Simulation summary

When ordered RbAl$_{0.25}$Ga$_{0.75}$Si$_{0.5}$Ge$_{0.5}$ (Imm2) (+1.6% uniaxial strain along [001]) is calculated with PET-MAD-S 1.6+D3(BJ) (machine-learned potential) (remark: without LO-TO splitting), the highest Γ-point phonon frequency is 435 cm⁻¹.
When Pb$_3$Rh$_5$ (Cmmm) is calculated with HSE06 (remark: without LO-TO splitting), the highest Γ-point phonon frequency is 208 cm⁻¹.
When unstrained ZnS (F-43m) is measured, the highest zone-centre phonon is 277 cm⁻¹ (Raman scattering at room temperature). We ran PBEsol on zinc-blende ZnS (F-43m) (-2% biaxial strain in the (111) plane) (remark: without LO-TO splitting) and found that its highest Γ-point phonon frequency is 293 cm⁻¹.
We ran HSE06 on CrBa$_2$SbO$_6$ (Fm$\bar{3}$m) (+1.5% biaxial strain in the (111) plane) (remark: without LO-TO splitting) and found that its highest Γ-point phonon frequency is 738 cm⁻¹.
We ran HSE06 on PtLiRbF$_6$ (P312) (remark: without LO-TO splitting) and found that its highest Γ-point phonon frequency is 609 cm⁻¹.
When FeKO$_3$ (R3) is calculated with PBEsol (remark: without LO-TO splitting), the highest Γ-point phonon frequency is 665 cm⁻¹.
When RuMnP$_4$ (P2/m) is calculated with MACE-MPA-0 (machine-learned potential) (remark: without LO-TO splitting), the highest Γ-point phonon frequency is 378 cm⁻¹.
We ran r2SCAN on Zn$_3$BeO$_4$ (I$\bar{4}$2m) (remark: without LO-TO splitting) and found that its highest Γ-point phonon frequency is 673 cm⁻¹.
Measurements on unstrained CN (Pbca) find a highest zone-centre phonon of 2340 cm⁻¹ (20 K, Raman spectroscopy). When CN (Pnnm) (-4.5% biaxial strain in the (010) plane, other dimensions held) is calculated with r2SCAN (remark: without LO-TO splitting), the highest Γ-point phonon frequency is 1509 cm⁻¹.
We ran PET-OMat-S (machine-learned potential) on LaAg4Al2 (I4/mmm) (remark: without LO-TO splitting) and found that its highest Γ-point phonon frequency is 324 cm⁻¹.
As measured, unstrained Pb0.5Sn0.5Te (alloy, cubic rocksalt, Fm-3m) has a highest zone-centre phonon of 29.04 cm⁻¹ (5 K, inelastic neutron scattering). We ran HSE06 on SnPbTe$_2$ (R3m) (-1.2% uniaxial strain along [1-100]) (remark: without LO-TO splitting) and found that its highest Γ-point phonon frequency is 141 cm⁻¹.
When LaRhNiP2 (I-4m2) is calculated with PBEsol (remark: without LO-TO splitting), the highest Γ-point phonon frequency is 333 cm⁻¹.
We ran PET-OMat-S (machine-learned potential) on In$_2$AuSc$_3$ (P4/mmm) (remark: without LO-TO splitting) and found that its highest Γ-point phonon frequency is 212 cm⁻¹.
When Cd4ZnSeTe4 (I-4m2) is calculated with PET-MAD-S 1.6 (machine-learned potential) (remark: without LO-TO splitting), the highest Γ-point phonon frequency is 185 cm⁻¹.
We ran PET-OMat-S (machine-learned potential) on SrPdH2 (R-3m) (remark: without LO-TO splitting) and found that its highest Γ-point phonon frequency is 1823 cm⁻¹.
We ran r2SCAN on Tl$_2$HSBr (P2$_1$/m) (+2% uniaxial strain along [100], other dimensions held) (remark: without LO-TO splitting) and found that its highest Γ-point phonon frequency is 2622 cm⁻¹.